Computed values

Crystal	Space group	Functional	Volume [Å³/atom]	measured
B2 ZrRu	Pm-3m	DFT-PBE	17.5	volume 17.21 Å³/atom (diffraction)
hexagonal NaReN2	P63/mmc	DFT-r2SCAN	10.4	-
tetragonal YC2	I4/mmm	DFT-PBE	14.0	volume 13.95 Å³/atom (diffraction)
cubic La2ScAg	Fm-3m	DFT-PBE	29.3	-
Zr3Mo2Ga3B	P63/mcm	DFT-r2SCAN	16.3	-
hexagonal Y3Ni2PdTl3	P-62m	DFT-r2SCAN	21.1	-
orthorhombic ordered Mg0.5Cd0.5	Pmma	DFT-PBE	21.6	volume 21.31 Å³/atom (diffraction)
orthorhombic BaSrAgGe2	Cmcm	DFT-PBE	29.4	-
rocksalt calcium sulfide	-	DFT-HSE06	23.1	volume 23.03 Å³/atom (diffraction)
trigonal MgIBr	P-3m1	DFT-r2SCAN	32.0	-
trigonal BaAlGeH	P3m1	r2SCAN+rVV10	21.2	volume 21.32 Å³/atom (300 K, diffraction)
rhombohedral ordered CdBr1.5Cl0.5	R-3m	r2SCAN+rVV10	27.9	-
CsCu4TeSe2	P21/m	DFT-r2SCAN	22.5	-
orthorhombic TiSnSb	Pnma	DFT-PBEsol	21.2	TiSnSb (Fddd): volume 21.56 Å³/atom (diffraction)
cubic Ba2Pd	Fm-3m	r2SCAN+rVV10	37.9	-
wurtzite-derived Zn2PN3	-	DFT-r2SCAN	10.4	-